First-principles data

Compound	Symmetry	Method	Result	measured
TiZrSr$_2$O$_6$	Fm$\bar{3}$m, No. 225	PBEsol	volume 12.9 Å3/atom	-
beta′-AgCd	-	SevenNet-l3i5 (machine-learned potential)	formation energy per atom -0.06 eV atom⁻¹	formation enthalpy = -18 kJ/mol